Simulation summary

crystal	symmetry	system	functional	remark	result	expt.
Ga₄AlP₄Sb	Imm2	-	HSE06	without LO-TO splitting	top zone-centre optical mode 438 cm-1	-
zirconium tungsten sulfide (ZrWS₄)	P2/m	-	HSE06+D3(BJ)	-	ΔE_f -1.1 eV/atom	-
Heusler Co₂MnGa	-	(111) in-plane biaxial strain of +2%	HSE06	doubtful; without LO-TO splitting	top zone-centre optical mode 252 cm-1	Co2MnGa (Fm-3m): highest zone-centre phonon 260 cm⁻¹ (film, room-temperature infrared reflectance and transmittance)
Zr₄AlSiN₂	P6̄m2	-	PBEsol	-	average DOS within approximately ±0.2 eV of the Fermi level 0.392 states/eV per atom; arithmetic mean of the Voigt and Reuss shear moduli 97.50 GPa; aggregate Young's modulus Y (VRH) 243.7 GPa; second-order elastic constant C11 270.2 GPa; second-order elastic constant C12 89.57 GPa; second-order elastic constant C13 118.5 GPa	-
delafossite CuGaO2	R-3m	+1% biaxial strain in the (10-10) plane, other dimensions held	LDA	without LO-TO splitting	top zone-centre optical mode 714 cm-1	unstrained CuGaO2 (rhombohedral delafossite, R-3m): highest zone-centre phonon 729 cm⁻¹ (Raman spectroscopy)
iron lead antimonide (Fe₃PbSb₂)	P6̄m2	-	PBEsol	-	speed of sound (shear waves, polycrystal) 2.189 km/s; Debye temperature from elastic wave velocities 276.6 K	-
zirconium zinc silicide (ZrZnSi)	P6̄m2	-	PET-OMAD-S (machine-learned potential)	-	ΔE_f -0.6 eV/atom	-
Y2In2S	R-3m	-1% biaxial strain in the (0001) plane	HSE12s+SOC	-	average DOS within approximately ±0.2 eV of the Fermi level 0.491 states/eV per atom; energy relative to the unstrained structure 1.503 meV atom⁻¹; mean in-plane stress (negative in compression) -0.935 GPa	-